Simulation summary

Crystal & Space group & System & Functional & Atomic volume [Å^3/atom] & experiment \\
\hline
RuCoSi$_4$ & #123 & - & r2SCAN meta-GGA & 13.6 & - \\
ordered Hg$_{0.5}$Zn$_{0.5}$Se & #156 & +2.4% uniaxial strain parallel to [1$\bar{1}$00] & PET-OMat-S (machine-learned potential) & 27.4 & - \\
NaMn$_4$SbO$_7$ & #36 & - & PBE+U & 13.9 & - \\
α-CTa2 & P-3m1 & - & DFT (PBEsol) & 13.6 & volume 13.77 Å³/atom (293 K, diffraction) \\
beta-Li3N & P63/mmc & +0.75% biaxial strain in the (10-10) plane & MACE-MPA-0 (machine-learned potential) & 8.7 & unstrained Li3N (P6/mmm): volume 11.36 Å³/atom (diffraction) \\
CaPbNb$_2$O$_6$ & #123 & - & MACE-MPA-0 (machine-learned potential) & 13.5 & - \\
Cu$_3$Zn$_3$OS$_5$ & #156 & pressure: 2 GPa & DFT-LDA & 15.6 & - \\
Mo$_3$IrCuAl$_3$ & #156 & - & DFT (PBEsol) & 15.4 & - \\
AlBNP & #187 & - & PET-OMAD-S+D3(BJ) (machine-learned potential) & 13.8 & - \\
luzonite-type Ga$_{0.75}$Al$_{0.25}$As & - & pressure: 4 GPa & DFT (PBEsol) & 21.6 & - \\
NaNbS$_2$ & #194 & -2.4% (10$\bar{1}$0) biaxial strain & PET-MAD-S 1.6 (machine-learned potential) & 17.2 & unstrained NaNbS2 (P63/mmc): volume 17.81 Å³/atom (diffraction) \\
low quartz (silica) & - & - & DFT (PBE) & 13.4 & volume 12.56 Å³/atom (diffraction) \\